Simulation summary

formula  symmetry  case  experimental value  method  remark  calculated Eg [eV]
monoclinic AlNiCoSi2  #13  2/2 superlattice  -  HSEsol  -  0.0
monoclinic SnTiO4  #13  1/1 superlattice  -  r²SCAN  -  3.2
hexagonal FeHf6Se2  #189  -  -  LDA  -  0.0
rhombohedral Mn2PdCo  #166  -  -  vdW-DF-cx  -  0.0
cubic perovskite NbSrO3  -  -  -  r²SCAN  -  0.0
rhombohedral CsHoSe2  #166  -  -  HSE06  -  2.6
monoclinic Ta2GdLaO8  #3  1/1 superlattice  -  r²SCAN  -  4.4
tetragonal PtPdNi2Si2  #99  1/1 superlattice  -  N12-SX  -  0.0
LaAgO3  Ama2  -  -  HSE06  -  2.6
orthorhombic HgMgCd4Se4Te2  #25  1/1 superlattice  -  HSE06  -  1.1
SrGeO3  Pm-3m  -  band gap 2.8 eV (cubic perovskite)  HISS  -  3.4
rhombohedral Al2In2N3P  #160  -  -  MGGAC  -  0.0
ordered GaTe0.5Se0.5  -  free-standing 2D crystal, two monolayers stacked with a 180° twist, selenium over hollow sites  -  HSEsol  -  1.7
trigonal InAlGa2Se2S2  #156  1/1 superlattice  -  HSE06+D3  -  2.1
monoclinic GaPdNiBa  #10  1/1 superlattice  -  PBEsol+DMFT  -  0.0
tetragonal PtCo3  #123  -  -  HSE06  -  0.0
Pt2Mo-type Ni2V  #71  -  -  HSE12s  -  0.0
tetragonal SnCdCuAgSe2S2  #81  2/2 superlattice  -  HSE06  -  0.8
4Hb-tantalum disulfide  -  -  -  optB88-vdW  -  0.0
orthorhombic La2MgCN  #65  1/1 superlattice  -  HSE06  -  0.0
monoclinic ordered InAs0.5P0.5  #8  -  -  PBEsol+D3  doubtful: the gap is so narrow that the bands may be crossed or inverted  0.1
orthorhombic ordered Al0.5In0.5B2  #51  2/2 superlattice  -  HSE06  -  0.0
monoclinic AgFeCo8  #10  1/1 superlattice  -  PBEsol+DMFT  -  0.0
monoclinic Cd4Mg2S4TeSe  #8  -  -  B1WC  -  2.2